Within GFN1-xTB (tight binding), TiO₂(B) (under uniaxial strain of +1% in the [100] direction) is found to have an average volume per atom of 10.6 Å^3/atom. Experimentally, unstrained TiO2 (P42/mnm) has a volume of 10.39 Å³/atom (diffraction).
Within LDA, BaRbP (No. 216) is found to have a lowest optical-branch frequency at the BZ center (negative for an imaginary mode) of 87.92 1/cm.
PdPtRhNb (No. 99) (in the unit cell of CrRhPtPd) was studied in r2SCAN, where its N(E) within ~0.4 eV of EF equals 0.756 states/eV per atom.
Within rVV10, TaSe₂ (No. 42) (biaxial ε∥ = +1%, (010) plane) is found to have an average volume per atom of 23.5 Å^3/atom. When unstrained TaSe2 (P63/mmc) is measured, the volume is 21.75 Å³/atom (diffraction).
NiPtCo₂ (No. 123) (biaxial ε∥ = -0.8%, (001) plane) was studied in PBEsol, where its average volume per atom equals 11.6 Å^3/atom.
Within r2SCAN, ZnHF (Pmn21) (on the lattice of MgHF) is found to have a mean nearest-neighbour distance of 1.897 Å and a mean distance d_avg of the 6 nearest atoms from the Zn site of 1.972 Å.
Nb2FeIr2CoAl2 (P-4m2) was studied in HSE06 (remark: doubtful), where its average volume per atom equals 14.5 Å^3/atom.
CaCs₂ClI₃ (No. 71) was studied in PET-OMat-S (machine-learned potential), where its lowest optical-branch frequency at the BZ center (negative for an imaginary mode) equals 14.65 1/cm.
Within SevenNet-l3i5 (machine-learned potential), Cr₂MoWC₂ (No. 6) (remark: without LO-TO splitting) is found to have a top zone-centre optical mode of 653 1/cm.
Within rMS-RPBEl, FeMn₂Si (No. 123) is found to have a net spin moment of 1.49 Bohr magnetons per atom.
PbHfS3 (Pnma) was studied in HSE06, where its computed min. direct gap equals 1.968 eV and its total energy with respect to the Pm3̄m structure equals -197.3 meV atom⁻¹.
Within HSE06, TiRbPO₅ (No. 33) is found to have a computed bandgap energy of 4.82 eV. Experiment gives TiRbPO5 (Pna21) an optical gap of 3.35 eV (along b, polarized transmission).